First-principles data

alpha-cristobalite germanium(IV) oxide (space group P4$_1$2$_1$2, No. 92) by DFT-PBE -> calculated bandgap energy 3.25 eV [measured: GeO2 (rutile, P42/mnm): band gap 4.68 eV (10 K, optical absorption)]